Computed values

When In₃Te₄ [Fd3̄m, no. 227] is calculated with PBEsol, the electronic density of states near the Fermi level (within about 0.4 eV) is 0.326 states/eV per atom.

We ran vdW-DF2 on tantala [Cmmm, no. 65] and found that its theoretical smallest valence-to-conduction band gap at the same k-point is 2.689 eV. Experimentally, Ta2O5 (Amm2) has a band gap of 4.0 eV (powder, diffuse reflectance).

When SnPbSi4Ge6 [C2] is calculated with PBE, the volumetric mass density is 4.864 g cm⁻³, the average nearest-neighbor distance ⟨dNN⟩ is 2.488 Å, the cell length a is 5.814 Å, the unit-cell parameter b is 17.65 Å, the c is 5.815 Å and the cell angle beta (conventional cell) is 90.30 °.

When a Bi-for-Ta substitution (3-fold site) in Ta₃CN₂ [Amm2, no. 38] (8.33% Bi) is calculated with PBEsol, the electronic density of states near the Fermi level (within about 0.4 eV) is 0.286 states/eV per atom.